Crystal & Symmetry & Case & Theory & Remark & Largest spin moment on one atom [μB] & experiment \\
\hline
MnS$_{2}$Zn & No. 156 & - & optB88-vdW+U & - & 4.560 & - \\
NiAs2O6 & P-31m & - & PBE+U & - & 1.803 & ordered moment 2.11 μB (for Ni) \\
CrKP$_{2}$S$_{7}$ & No. 5 & - & r²SCAN & - & 2.720 & - \\
layered Li$_{2}$MnO$_{3}$ & - & - & r2SCAN+rVV10 & - & 2.481 & ordered moment 2.296 μB (single crystal, for Mn, 10 K, single-crystal neutron diffraction) \\
MnHgSeTe & P3m1 & (11-20) surface, 6.6 Å film & GGA-PBEsol & not the ground state & 4.152 & - \\
BrCl$_{3}$Ni$_{2}$ & No. 12 & 2D sheet, 2L & GGA-PBE & - & 1.474 & - \\
Ge$_{3}$O$_{8}$Si & No. 65 & N$_{\mathrm{O}}$ defect (site 3 of 3), 1 of 16 replaced & r²SCAN & doubtful & 0.619 & - \\
CrCuS$_{2}$ & No. 160 & - & PBEsol+U & - & 2.880 & ordered moment 2.37 μB (for Cr, by neutron diffraction) \\